- FeCoGa₂ (P4/mmm, No. 123), ε_[110] = -2.4%, uniaxial: GGA-PBEsol net magnetization 0.1 μB per atom
- PbMoO₃Se (Amm2, No. 38): GGA-PBEsol net magnetization 0.0 μB per atom
- Fe8Co5Ni3 (P2/m), +1.6% biaxial strain in the (001) plane: GGA-PBEsol net magnetization 2.0 μB per atom
- FeCo2Te4 (C2/m), at 10 GPa: GGA-PBEsol net magnetization 0.1 μB per atom
- ReFePtNi (Pmmm, No. 47), at the lattice parameters of MnFePtNi: GGA-PBE net magnetization 0.6 μB per atom
- MnCo₃ (Pmmm, No. 47): LAK net magnetization 2.2 μB per atom; vs experimental value: Co0.75Mn0.25 (alloy, Fm-3m): saturation moment per atom 0.5 μB (magnetisation)
- VNbO₄ (Cmmm, No. 65): GGA-PBEsol net magnetization 0.3 μB per atom
- CoFeNi₂ (P4mm, No. 99): GGA-PBE net magnetization 1.4 μB per atom
- Na2Mn2PAs (P4mm), spins alternating (110) planes: GGA-PBEsol net magnetization 0.0 μB per atom
- Mo₂Fe₂N (P4/mmm, No. 123): LDA net magnetization 0.2 μB per atom
- KSrFeO3 (Cmce): PBE+U net magnetization 0.0 μB per atom
- CrVO4-type PVO₄, -3.6% strain along [100], no Poisson relaxation: GGA-PBEsol (remark: not the ground state) net magnetization 0.3 μB per atom
- EuTe (Fm3̄m, No. 225), ε_[111] = -2%, uniaxial: GGA-PBEsol net magnetization 3.5 μB per atom
- Fe3Co3Si2 (R3m), -0.5% biaxial strain in the (0001) plane: BLYP net magnetization 1.3 μB per atom; vs experimental value: unstrained Fe1.5Co1.5Si (alloy, Fm-3m): saturation moment per atom 1.405 μB (1.8 K, SQUID magnetometry)
- LaFe3B4O12 (R32), +1.5% biaxial strain in the (0001) plane: rSCAN (remark: not the ground state) net magnetization 0.8 μB per atom
- corundum V₂O₃ (R3̄c, No. 167), +3% [112̄0]/[11̄00] shear strain: GGA-PBE net magnetization 0.4 μB per atom
- MnNiInSn (F4̄3m, No. 216): MS2 net magnetization 1.0 μB per atom
- L12 Fe3Ni (Pm-3m): r2SCAN+rVV10 net magnetization 2.1 μB per atom
- YMn6Sn6 (P6/mmm), +2.4% uniaxial strain along [0001]: GGA-PBE net magnetization 1.0 μB per atom
- HgCoOSe (P3m1): GGA-PBE (remark: not the ground state) net magnetization 0.5 μB per atom
- CdHgV4O8 (F-43m): LDA (remark: not the ground state) net magnetization 0.5 μB per atom
- NiBr₂ (P3̄m1, No. 164): LDA net magnetization 0.7 μB per atom
- VMnN (I4₁md, No. 109), ε_[100] = +4.5%, uniaxial: GGA-PBE (remark: doubtful) net magnetization 0.4 μB per atom
- ReSTe (P-6m2): LAK net magnetization 0.3 μB per atom
- VSeTe, sheet, -0.5% biaxial strain in its plane: AM05 net magnetization 0.3 μB per atom
- FeNiBi2 (Cmmm), +2.4% uniaxial strain along [100]: GGA-PBEsol net magnetization 0.6 μB per atom
- Ba2CuMnF9 (P21): r²SCAN net magnetization 0.2 μB per atom
- Cs₂RbNiF₅ (P4/mbm, No. 127): r²SCAN net magnetization 0.2 μB per atom
- H2NiO2 (P-3m1), started as P-3m1: rev-vdW-DF2 net magnetization 0.4 μB per atom
- GdO₂ (Fm3̄m, No. 225), under 4 GPa: WC net magnetization 2.0 μB per atom
- MoCo (R-3m), on the lattice of MoRu: GGA-PBE net magnetization 0.6 μB per atom
- Pb₄AlV₃O₁₃ (R3m, No. 160): PBE+U net magnetization 0.0 μB per atom